DFT results

Mo3N8Ta2Zn2 in Cmcm was studied in r²SCAN, where its volume equals 10.4 Å³/atom. HfLu2MgO8Rb4 in Pmma was studied in r2SCAN+rVV10, where its volume equals 15.3 Å³/atom. Al4C4Th in P-3m1 was studied in r²SCAN, where its volume equals 13.2 Å³/atom. Within r²SCAN, Pr2IrAg in P21/m is found to have a volume of 25.8 Å³/atom. Within r2SCAN+U, Fe6Mg11Mn6O32 in R32 is found to have a volume of 10.6 Å³/atom. B-O5V2 in C2/c was studied in r2SCAN+U+rVV10, where its volume equals 10.1 Å³/atom. Experimentally, O5V2 (Pmmn) has a volume of 12.65 Å³/atom (diffraction). YPt4Zn in F-43m was studied in GGA-PBEsol, where its volume equals 17.3 Å³/atom. In3Pt2Sn in Pn-3m was studied in r²SCAN, where its volume equals 21.9 Å³/atom.